DFT results

Calculations on WMoPtAl₉ (P312) with LDA yield a density of states within about 0.4 eV of the Fermi level of 0.383 states/eV per atom.
With rVV10, we obtain for magnesium telluride (R-3m) (+1% axial strain in the [11-20] direction) a volume of 33.5 Å³ per atom. Measurements on unstrained MgTe (P63mc) find a volume of 33.00 Å³/atom (diffraction).
With PET-OMat-S (machine-learned potential), we obtain for Ti₆PdPt (Pm-3) (ε_biax = +2.25% in the (110) plane) an energy relative to the unstrained cell of 9.502 meV/atom and a mean in-plane stress, positive in tension of 4.140 GPa.
Calculations on Ca₃NSb (P6₃/mmc) with LDA (remark: without LO-TO splitting) yield a highest zone-center phonon of 620 cm⁻¹.
With SevenNet-0+D3(BJ) (machine-learned potential), we obtain for CaC₄Se₄ (I4₁/amd) a lowest optical phonon at the zone centre (negative if imaginary) of -53.30 cm⁻¹.
With PBEsol+D3, we obtain for Rb₄AuHCl₂ (P2/m) a calculated smallest direct gap of 2.491 eV.
With LDA, we obtain for Cu₂HgSiSe₂Te₂ (C2) (remark: doubtful: differences from other cells or methods may come from unequal k-meshes, smearings or other settings; without LO-TO splitting) a highest zone-center phonon of 384 cm⁻¹.
With PET-OMat-S (machine-learned potential), we obtain for Sc₂Zr₂FeRuCo₂ (I4mm) (ε_biax = +2.4% in the (001) plane) (remark: without LO-TO splitting) a highest zone-center phonon of 300 cm⁻¹.